Computed values

Q: What does hybrid DFT (HSE06) give for LaCuO₃ (space group Pbcm)?
A: The computed direct band gap is 2.679 eV.

Task: estimate the hybrid DFT (HSE06) result for the (1 0 0) SrZn₂P₂ surface (space group I4/mmm) (film 11.7 angstroms in thickness).
Answer: computed direct band gap 0.688 eV
When bulk SrZn2P2 (P-3m1) is measured, the smallest direct gap is 1.89 eV (powder, diffuse reflectance).

Task: estimate the hybrid DFT (HSE06) result for the (010) surface of WSnS3Te (space group Imm2) (8.7 Å film).
Answer: computed direct band gap 0.796 eV

Task: estimate the HSE12s+SOC result for the (0 1 0) ZnBi₂O₄ surface (space group C2/m) (film 3.4 angstroms in thickness).
Answer: computed direct band gap 3.450 eV

Q: What does N12-SX give for the (0 0 1) Sr₄CaO₅ surface (space group I4/m) (film 7.6 angstroms in thickness)?
A: The computed direct band gap is 3.318 eV.

Task: estimate the HSEsol result for Ba₂CdBi₂ (space group Cmc2₁).
Answer: computed direct band gap 0.417 eV and hole eff. mass (directional harmonic avg.) 0.157 m0

Task: estimate the hybrid DFT (HSE06) result for a thin film exposing the (010) face of MgHgS₂ (approximately 9 Å thick, indexed in the ordered unit cell, with Zn on the outermost Hg sites).
Answer: computed direct band gap 2.912 eV

Task: estimate the hybrid DFT (HSE06) result for the (1 1 0) Rb₂HgO₂ surface (space group I4/mmm) (film 8.7 angstroms in thickness).
Answer: computed direct band gap 3.494 eV

Q: What does DFT (r2SCAN) give for the (010) surface of Hg2ZnSeTe2 (space group Cm) (8.8 Å film)?
A: The computed direct band gap is 1.219 eV.

Task: estimate the HSEsol result for the (1 0 0) Cu₂GeSe₃ surface (space group Cmc2₁) (film 5.8 angstroms in thickness).
Answer: computed direct band gap 1.983 eV
Measurements on bulk Cu2GeSe3 (Imm2) find a band gap of 0.78 eV.

Q: What does hybrid DFT (HSE06) give for the (0 0 1) K₂SnBr₄ surface (space group C2/m) (film 15.7 angstroms in thickness)?
A: The computed direct band gap is 3.364 eV.

Q: What does GW (G0W0@r²SCAN) give for Ga₂TeS (space group P6₃mc)?
A: The computed direct band gap is 1.701 eV.

Task: estimate the HSE06+D3 result for a 2D slab of InSiTe₃ (space group P3̄1m) (1-layer).
Answer: computed direct band gap 1.538 eV

Q: What does HISS give for the (112̄0) SrHOCl surface (space group P6₃mc) (film 6.2 angstroms in thickness)?
A: The computed direct band gap is 6.287 eV.

Task: estimate the hybrid DFT (HSE06) result for the (0 0 1) MgZnS₂ surface (space group Pnma) (film 6.9 angstroms in thickness).
Answer: computed direct band gap 3.825 eV

Task: estimate the DFT (LDA) result for the (100) surface of NaO2Cl (space group C2/c) (14.5 Å film).
Answer: computed direct band gap 2.603 eV

Task: estimate the HSE12 result for the (010) surface of BiIn3Se6 (space group P21/m) (8.3 Å film).
Answer: computed direct band gap 2.736 eV

Task: estimate the evGW0@r²SCAN result for CaSn2S5 (space group Pmmn).
Answer: computed direct band gap 2.843 eV

Q: What does hybrid DFT (HSE06) give for the (112̄0) CsPbTlBr₆ surface (space group P312) (film 7.5 angstroms in thickness)?
A: The computed direct band gap is 2.975 eV.

Task: estimate the hybrid DFT (HSE06) result for Ca₂ZnO₃ (space group Cmc2₁).
Answer: computed direct band gap 4.172 eV

Q: What does hybrid DFT (HSE06) give for Zn2SiO4 (space group I-42m)?
A: The computed direct band gap is 5.155 eV.
Measurements on Zn2SiO4 (willemite, R-3) find a band gap of 5.4 eV.

Q: What does hybrid DFT (HSE06) give for CoVO₄ (space group C2/m)?
A: The computed direct band gap is 3.303 eV and the hole eff. mass (directional harmonic avg.) is 2.730 m0.

Task: estimate the HISS result for the (010) surface of CaAg2GeF8 (space group Cmmm) (11.4 Å film).
Answer: computed direct band gap 4.917 eV

Task: estimate the hybrid DFT (HSE06) result for the (112̄0) GaBNP surface (space group P3m1) (film 9.5 angstroms in thickness).
Answer: computed direct band gap 2.047 eV

Q: What does PBEsol+D3(BJ) give for LaAuAsH (space group P3m1)?
A: The computed direct band gap is 0.346 eV.

Task: estimate the MGGAC result for the (0 1 0) Ag₂ClBr surface (space group Fmm2) (film 5.9 angstroms in thickness).
Answer: computed direct band gap 2.743 eV

Q: What does sX-LDA give for the (112̄0) HfTeH₂ surface (space group R3m) (film 7.1 angstroms in thickness)?
A: The computed direct band gap is 1.346 eV.

Q: What does r²SCAN+D3(BJ)-ATM give for the (11-20) surface of MgCdS2 (space group R3m) (6.1 Å film)?
A: The computed direct band gap is 2.812 eV.

Q: What does HSEsol give for the (1 0 0) BeCd₃Te₄ surface (space group I4̄2m) (film 6.3 angstroms in thickness)?
A: The computed direct band gap is 1.172 eV.

Task: estimate the TASK result for the (0 1 0) MgCd₂SSe₂ surface (space group Cmc2₁) (film 3.6 angstroms in thickness).
Answer: computed direct band gap 3.789 eV

Task: estimate the hybrid DFT (HSE06) result for the (100) surface of CsAuS (space group Cmcm) (10.4 Å film).
Answer: computed direct band gap 2.674 eV

Task: estimate the v2-sregTM result for a 2D slab of beta-CuI (space group P3̄m1) (layer count 3).
Answer: computed direct band gap 2.012 eV
When bulk CuI (sphalerite, F-43m) is measured, the band gap is 3.06 eV (298 K).